When AgZn₂InS₄ (101) [#121] is calculated with r2SCAN, the surface energy is 0.52 J/m².
When MgHg3Te4 [P-43m] is calculated with Boltzmann equation in r2SCAN+rVV10, the mean width of the phonons, as a share of their frequency, at 300 K by the Boltzmann equation in r2SCAN is 10.16 %.
When Co₂Be₃ (001) [#63] is calculated with r2SCAN, the surface energy is 2.52 J/m².
When BiGaTeO₆ [#163] is calculated with HSE06, the calculated band gap is 3.53 eV. In the lab, BiGaTeO6 (P312) shows a band gap of 3.49 eV (298 K, UV-vis diffuse reflectance).
We ran perturbation theory (r2SCAN) on Cu₂Ga₂TeSe₃ [#5] (temperature: 900, bands: hse06, carriers: holes, doping: 19) and found that its electronic permittivity, as AMSET was given it is 10.2.
We ran derived from AMSET without the carriers' screening of phonons (r2SCAN's bands fitted to HSE06's, with spin-orbit coupling), and from the phonons' Boltzmann equation (r2SCAN+rVV10) on Bi₃InTe₆ [#160] and found that its peak figure of merit with holes at 600 K for the lattice scaled from 300 K is 0.258.
When ZnAl₂O₄ (zinc aluminate) [#148] is calculated with r2SCAN0 (remark: without LO-TO splitting), the top optical phonon is 899 cm⁻¹. When ZnAl2O4 (Fd-3m) is measured, the highest zone-centre phonon is 758 cm⁻¹ (single crystal, Raman).
When Li₃LuBr₆ [#5] is calculated with r2SCAN, the net moment is 0.00 μB per atom.
We ran Boltzmann equation in r2SCAN, with Na's mass set to 6.9 on Na3Zn2SbO6 [C2/m] (temperature: 300, mass of: Na, mass: 6.9) and found that its share of the lattice thermal conductivity that is tunnelling between modes at 300 K by the Boltzmann equation in r2SCAN, with one element's mass changed is 9.88 %, its share of the heat-carrying phonons' scattering that is by four-phonon collisions at 300 K by the Boltzmann equation in r2SCAN, with one element's mass changed is 6.5 %, its free path beyond which half of the heat is carried at 300 K by the Boltzmann equation in r2SCAN, with one element's mass changed is 23.4 nm, its lattice thermal conductivity along a at 300 K by the Boltzmann equation in r2SCAN, with one element's mass changed is 6.24 W/(m K), its lattice thermal conductivity along b at 300 K by the Boltzmann equation in r2SCAN, with one element's mass changed is 5.98 W/(m K) and its lattice thermal conductivity along c at 300 K by the Boltzmann equation in r2SCAN, with one element's mass changed is 4.61 W/(m K).
When NiIr₃ (111) [#139] is calculated with r2SCAN, the work function is 5.05 eV.
When TmMgSn [#139] is calculated with r2SCAN, from the optical spectrum, the plasma energy of the free electrons is 3.24 eV.
We ran Boltzmann equation in r2SCAN on scheelite-type zirconium orthogermanate and found that its share of the lattice thermal conductivity that is tunnelling between modes at 300 K by the Boltzmann equation in r2SCAN is 2.93 %, its ratio of the best direction's lattice thermal conductivity to the worst's at 300 K by the Boltzmann equation in r2SCAN is 1.59, its lattice thermal conductivity in r2SCAN at 300 K in the worst direction is 9.52 W/(m K), its mean width of the phonons, as a share of their frequency, at 300 K by the Boltzmann equation in r2SCAN is 1.10 % and its mean lattice thermal conductivity at 300 K by the Boltzmann equation in r2SCAN is 13.27 W/(m K).
We ran r2SCAN on ZrMn₄Si₂ (001) [#136] and found that its work function is 4.11 eV.
When Mn₄Fe₃Al (112) [#71] is calculated with r2SCAN, the surface energy is 2.17 J/m².
We ran HSE06 on Li2CdTiO4 [I-42m] and found that its net moment is 0.00 μB per atom.
When Zn₂Sn₃O₈ [#12] is calculated with HSE06, the calculated least direct gap is 3.25 eV.